Calculated properties

| Formula | Symmetry | Case | Functional | Remark | Result | lab value |
|---|---|---|---|---|---|---|
| GeSi₅ | P3m1, no. 156 | biaxially strained by -2.25% in the (0001) plane, cell otherwise fixed | r2SCAN | - | E_strain 16.55 meV/atom; average in-plane stress (σ_xx + σ_yy)/2 (tensile > 0) -5.989 GPa | - |
| Sr₂CaO₃ | P3̄m1, no. 164 | biaxially strained by +1% in the (0001) plane, cell otherwise fixed | G0W0+BSE | - | n_BSE(589 nm) 1.957 | - |
| LiN₃ | C2/m, no. 12 | - | r2SCAN | - | frequency of the highest optical mode at Γ in the computed cell 2213 cm⁻¹ | - |
| CuAu2InSb2 | P-4m2 | - | r2SCAN-L | - | volume 23 Å³/atom | - |
| In₃Al₂P₄N | R3m, no. 160 | - | GFN1-xTB (tight binding) | - | isotropic shear modulus μ (Hill approximation) 21.28 GPa; polycrystalline Young's modulus (Hill) 57.68 GPa; elastic constant C11 89.01 GPa; elastic constant C12 55.83 GPa; elastic constant C13 45.90 GPa; elastic constant C33 127.4 GPa | - |
| Sn₅GeSi₃C₃ | Cm, no. 8 | - | PBEsol | - | mean density of states in a window of roughly ±0.4 eV centred on E_F 0.137 states/eV per atom | - |
| SbSeBr | P2₁/m, no. 11 | - | HSE06+D3 | without LO-TO splitting | highest phonon wavenumber at q = 0 (without LO–TO splitting) 230 cm⁻¹ | - |
| NiSi | Pmmn, no. 59 | +1.12% shear, axes [001] and [010] | PET-OMat-S (machine-learned potential) | without LO-TO splitting | highest phonon wavenumber at q = 0 (without LO–TO splitting) 411 cm⁻¹ | NiSi (Pnma): highest zone-centre phonon 398 cm⁻¹ (film, Raman scattering at room temperature) |
| α-GeSe | - | uniaxially strained by -0.5% along [010] | HSE06 | - | computed E_gap 1.4 eV | unstrained GeSe (Pnma): band gap 1.0 eV (single crystal, optical absorption) |
| half-Heusler NbFeSb | - | -2% equibiaxial strain in (001) | r2SCAN | - | computed minimum vertical band gap 1.369 eV | - |
| NaAgZnS₂ | P3m1, no. 156 | - | PET-OMat-S (machine-learned potential) | doubtful: the cell is unstable against strain in DFT | elastic constant C44 7.37 GPa; ν (Hill average) 0.358; longitudinal acoustic velocity (polycrystalline average) 3.236 km s⁻¹; transverse sound velocity v_t of the polycrystalline aggregate 1.523 km s⁻¹; Θ_D (elastic) 185.6 K | - |
| Ta4W | I4/m | - | PBEsol | - | mean density of states in a window of roughly ±0.2 eV centred on E_F 1.052 states/eV per atom | - |
| cubic CaF₂ | - | uniaxially strained by -0.75% along [111] | LDA | - | E_strain 0.237 meV/atom; axial stress under uniaxial loading (tensile positive) -0.794 GPa | - |
| ordered Ge₀.₅Sn₀.₅S₁.₅Te₀.₅ | P3m1, no. 156 | - | SCAN+rVV10 | - | mean density of states in a window of roughly ±0.2 eV centred on E_F 0.325 states/eV per atom | - |
| Hf₅Ga₂C₃ | R3̄m, no. 166 | at 12 gigapascals | r2SCAN | - | length of lattice vector a 3.221 Å; lattice parameter c 48.46 Å; ρ 12.22 g/cm³; mean nearest-neighbor separation 2.348 Å; smallest first-neighbour distance of carbon 2.198 Å; distance from carbon to the furthest atom in its first coordination sphere 2.308 Å | - |
| Al₂AsPSe₈ | P1, no. 1 | lattice fixed to that of Sc₂AsPSe₈ | rVV10 | - | lowest optical-branch frequency at the BZ center (negative for an imaginary mode) 29.18 cm⁻¹ | - |